Calculated properties

With DFT-PBE, we obtain for a (10-10)-oriented trigonal Ge1 N6 Si2 Zn3 surface in #157 (4.7 Å film) an electron affinity of 4.65 eV.
With HSE06@PBE, we obtain for a (001) film of ZrGeO4 (about 11 Å thick, with Se for the outermost O) an ionization energy of 5.20 eV.
Calculations on an As-for-S substitution in hexagonal Mo1 S1 Se1 in #187 (1 in 8) with PBE+D3(BJ) yield a calculated widest gap near the Fermi level of 0.488 eV and a calculated gap between filled and empty levels of 0.000 eV. In the lab, Mo1 S1 Se1 (Janus 1H monolayer, P3m1) shows an optical gap of 1.75 eV (monolayer, 77 K, photoluminescence).
Calculations on a neutral Ba monovacancy (site 1 of 2) in orthorhombic Ba3 O9 Ta1 Ti2 in #65 (30-atom cell, from the pure elements) with DFT-PBEsol yield a formation energy of 4.02 eV.
With MACE-MPA-0+D3(BJ) (machine-learned potential), we obtain for a two-dimensional (2D) nanosheet of orthorhombic vanadyl arsenate in #31 (1 layer) a cleavage energy of 0.21 J/m2.
Calculations on the (100) surface plane of titanium dioxide(B) in #12 (11.7 Å film) with DFT-PBEsol yield an electron affinity of 4.73 eV. Measurements on TiO2 (phase not stated) find an electron affinity of 3.9 eV.
With DFT-PBE, we obtain for rhombohedral As1 Ga1 In1 N1 in #160 a lattice constant a of 3.716 Å, a lattice constant c of 19.85 Å, a density of 5.738 g/cm³, a mean distance to the nearest neighbour of 2.276 Å and a shortest distance between two atoms of 2.184 Å.
Calculations on the (100) surface of AlSb in I-4m2 (16.3 Å film) with PET-OMAD-S (machine-learned potential) yield a surface energy of 0.53 J/m2.